Calculated properties

Formula, Space group, System, Method, Remark, Result, lab value
ScInGa2O6, Cm, -, SevenNet-0+D3(BJ) (machine-learned potential), without LO-TO splitting, highest-frequency Γ mode without LO–TO splitting 691 cm⁻¹, -
In2Sn2O7, "Fd-3m, no. 227", at 6 GPa, GLLB-SC, -, calculated minimum direct band gap 2.338 eV, -
ordered Zn2Sn0.5Si0.5O4, "I-4, no. 82", -0.5% biaxial strain in the (110) plane, DFT (PBEsol), -, lattice constant c 6.709 Å; crystallographic density D_x 5.194 g/cc; average nearest-neighbor distance 1.834 Å; min. Zn–1NN distance 1.928 Å; longest Zn–X distance (X = first-shell neighbor) 1.998 Å; out-of-plane strain normal to (110) 0.504 %, -
Na3AsSe4, "I-43m, no. 217", -, PET-OMAD-S (machine-learned potential), -, incompressibility 23 GPa, -
CoPtNi, "Imm2, no. 44", -, r2SCAN meta-GGA, -, DOS within ~0.2 eV of E_F 0.753 states/eV per atom; Fermi-surface average of v_F 3.802 10⁵ m/s; spin polarization near the Fermi level -61.68 %; highest spin moment of any atom 2.045 μB, -
NbRu11, "R32, no. 155", -, DFT (PBE), -, volume 14.1 A^3/atom, -
Bi3As5O12, "P1, no. 1", -, HSE06@PBE, -, calculated band gap 3.72 eV, -
RhCu3, "Cmme, no. 67", -, DFT (PBEsol), -, volume 12.2 A^3/atom, -
Ni2MgGe, Fm-3m, -, DFT (PBE), doubtful, lowest optical-branch frequency at the BZ center (negative for an imaginary mode) 120.6 cm⁻¹, -
L10 NiFe, P4/mmm, at 10 GPa, PW91, -, DOS within ~0.2 eV of E_F 0.584 states/eV per atom; Fermi-surface average of v_F 5.001 10⁵ m/s; spin polarization near the Fermi level -44.28 %; highest spin moment of any atom 2.649 μB, "Fe0.5Ni0.5 (alloy, Fm-3m) at ambient pressure: ordered moment = 2.54 μB (single crystal, for Fe, 300 K, disordered, neutron scattering)"
hexagonal MoP, -, -0.8% uniaxial strain along [0001], DFT-LDA, -, DOS within ~0.2 eV of E_F 0.387 states/eV per atom; Fermi-surface average of v_F 6.282 10⁵ m/s; ΔE vs. the undeformed cell 1.240 meV per atom; uniaxial tensile stress (negative in compression) -3.433 GPa, -
Hf3SnO8, "Immm, no. 71", on the lattice of Ti3SnO8, r2SCAN meta-GGA, -, calculated band gap 4.19 eV, -
Pb2HfSnO6, "I4mm, no. 107", at 2 GPa, AM05, -, calculated minimum direct band gap 2.641 eV, -
Hg3S2Se, C2, -, MACE-MPA-0+D3(BJ) (machine-learned potential), -, volume 24.8 A^3/atom, -
KScZr2O6, "Amm2, no. 38", -, DFT (PBE), -, electron effective mass 1.72 m_0, -
4H-Ge, -, -1.5% biaxial strain in the (10-10) plane, r2SCAN meta-GGA, -, volume 22.3 A^3/atom, "unstrained Ge (Fd-3m): volume = 22.64 Å³/atom (298 K, diffraction)"
ordered Ge0.5Sn0.5AlO3, "R3, no. 146", -, BLYP, -, electron effective mass 0.73 m_0, -
AuCuSnBi, P3m1, -, DFT (PBEsol), -, ρ × λ parallel to the c axis 12.10 10⁻¹⁶ Ω m², -
ordered Ge0.4Si0.6C, "P3m1, no. 156", -3% biaxial strain in the (0001) plane, DFT (PBE), -, lattice constant a 3.064 Å; lattice constant c 13.03 Å; crystallographic density D_x 4.542 g/cc; average nearest-neighbor distance 1.889 Å; min. Ge–1NN distance 1.912 Å; longest Ge–X distance (X = first-shell neighbor) 2.000 Å, -
ordered LiTa0.5Nb0.5O3, "C2, no. 5", +0.75% biaxial strain in the (001) plane, SevenNet-0 (machine-learned potential), -, "ΔE vs. the undeformed cell 0.902 meV per atom; average in-plane normal stress (+ tensile, − compressive) 1.530 GPa", -
B2 CoTi, "Pm-3m, no. 221", -, DFT (PBE), doubtful; without LO-TO splitting, highest-frequency Γ mode without LO–TO splitting 230 cm⁻¹, -
VSn2PtS8, -, "two-dimensional crystal, +0.8% biaxial strain in its plane", DFT-LDA, -, average nearest-neighbor distance 2.375 Å; vertical distance between the top and bottom atoms 2.916 Å; min. Pt–1NN distance 2.352 Å; longest Pt–X distance (X = first-shell neighbor) 2.372 Å, -
GaSe, -, two-dimensional crystal, SCAN, -, directional harmonic mean hole mass ⟨1/m_h*⟩⁻¹ 2.487 m_0, -
KPbIClBr, Pmmm, -, DFT-LDA, -, volume 39.4 A^3/atom, -